First-principles data

crystal & symmetry & system & functional & remark & smallest direct energy gap from single-shot GW with r²SCAN orbitals and eigenvalues [eV] & smallest vertical gap minus band gap by single-shot GW on r2SCAN orbitals [eV] & expt. \\
\hline
cristobalite-like GeSe$_2$ & I-42d & - & G0W0 from r²SCAN & - & 3.00 & 0.23 & GeSe2 (P21/c): band gap = 2.74 eV (at an unstated temperature) \\
LuOCl & R-3m & start: r²SCAN & G0W0 from r²SCAN & - & 7.12 & 0.15 & - \\
ErHTe & P-6m2 & - & G0W0 from r²SCAN & 4f levels left out & 2.70 & 0.11 & - \\
MgZn$_2$BeTe$_4$ & I-4 & start: r²SCAN & G0W0 from r²SCAN & - & 3.31 & 0.00 & - \\
CsAsF6 & R-3m & - & G0W0 from r²SCAN & - & 11.24 & 0.00 & - \\
Li$_2$GaAlO$_4$ & Pmn2$_1$ & start: r²SCAN & G0W0 from r²SCAN & - & 7.05 & 0.01 & - \\
Rb$_2$PtS$_2$ & Immm & start: r²SCAN & G0W0 from r²SCAN & - & 3.26 & 0.49 & - \\
PON & I-4m2 & start: r²SCAN & G0W0 from r²SCAN & - & 7.84 & 0.00 & - \\
B2 RbBr & - & - & G0W0 from r²SCAN & - & 7.27 & 0.16 & RbBr (rocksalt, Fm-3m): band gap = 7.4 eV \\
ThGeO4 & I41/amd & start: r²SCAN & G0W0 from r²SCAN & - & 6.82 & 0.15 & - \\
La$_2$InS$_4$Cl & Pbam & start: r²SCAN & G0W0 from r²SCAN & - & 2.63 & 0.13 & - \\
Ag5(PO4)Se & P4/nmm & - & G0W0 from r²SCAN & - & 1.83 & 0.30 & - \\
Cs2NaP & P63/mmc & - & G0W0 from r²SCAN & - & 1.29 & 0.07 & - \\
Na$_3$Sc$_3$Zr$_2$Se$_{10}$ & C2/m & start: r²SCAN & G0W0 from r²SCAN & - & 1.66 & 0.06 & - \\
WO$_3$ & P2$_1$/c & - & G0W0 from r²SCAN & - & 3.29 & 0.00 & WO3 (monoclinic, P21/c): band gap = 2.8 eV \\
delafossite AgTaN2 & R-3m & - & G0W0 from r²SCAN & - & 1.90 & 0.47 & - \\
Rb$_2$As$_3$ & Fmmm & - & G0W0 from r²SCAN & - & 1.56 & 0.02 & - \\
Lu2NbO5(OH) & P2/c & start: r²SCAN & G0W0 from r²SCAN & - & 5.97 & 0.06 & - \\
CdIn2S4 & Fd-3m & - & G0W0 from r²SCAN & - & 2.65 & 0.15 & smallest direct gap = 2.5 eV (300 K, reflectivity) \\
LiYSiSe$_4$ & P2$_1$ & start: r²SCAN & G0W0 from r²SCAN & - & 3.76 & 0.12 & - \\
1T-ZrS$_2$ & - & start: r²SCAN & G0W0 from r²SCAN & - & 2.81 & 0.66 & - \\
Au4I3Cl & Cmm2 & start: r²SCAN & G0W0 from r²SCAN & - & 2.66 & 0.20 & - \\
LiMgPO$_4$ & R3 & start: r²SCAN & G0W0 from r²SCAN & - & 8.94 & 0.06 & - \\
Ba$_2$AsI$_2$ & C2/m & start: r²SCAN & G0W0 from r²SCAN & - & 2.03 & 0.00 & - \\
ordered Sn$_{0.5}$Ge$_{0.5}$S & Cm & - & G0W0 from r²SCAN & - & 1.81 & 0.10 & - \\
YKGeS4 & P2_1, no. 4 & - & G0W0 from r²SCAN & - & 4.28 & 0.10 & band gap = 3.15 eV \\
KNaCaSn & F-43m & start: r²SCAN & G0W0 from r²SCAN & - & 1.64 & 0.24 & - \\
K2TeO4 & I4/mmm & start: r²SCAN & G0W0 from r²SCAN & - & 4.60 & 0.72 & - \\
BeV$_2$SiO$_8$ & P-4 & start: r²SCAN & G0W0 from r²SCAN & - & 6.12 & 0.00 & - \\
ZnSi$_2$S$_5$ & C222 & - & G0W0 from r²SCAN & - & 4.55 & 0.26 & - \\
arsenopyrite-type RuSbTe & P2$_1$/c & start: r²SCAN & G0W0 from r²SCAN & - & 1.29 & 0.14 & band gap = 0.5 eV \\
Li$_3$VS$_4$ & I-42m & start: r²SCAN & G0W0 from r²SCAN & - & 3.32 & 0.15 & - \\